[r2SCAN+rVV10] Pd2Au2MoTe5 (P-3, No. 147): mean atomic volume = 23.8 Å3/atom
[r2SCAN+rVV10] Mg3AgSb3 (P3m1, No. 156): mean atomic volume = 25.0 Å3/atom
[r²SCAN] inverse perovskite Lu3InN: mean atomic volume = 20.2 Å3/atom [experiment: volume 20.39 Å³/atom (diffraction)]
[r²SCAN] CaMn2Co5 (P-3m1, No. 164): mean atomic volume = 15.7 Å3/atom